At the HSE06 level, post-titanite CaGe2O5 shows an atomic volume of 10.9 A^3/atom. Experiment gives CaGe2O5 (P1) a volume of 11.28 Å³/atom (diffraction). At the Boltzmann equation in PET-MAD, on a structure that the potential relaxed and DFT didn't level, Tl2Ti2O5 (C2/m) (temperature: 300) shows a mean frequency-normalised phonon linewidth at room temperature from MLIP-based Boltzmann transport of 14.66 %.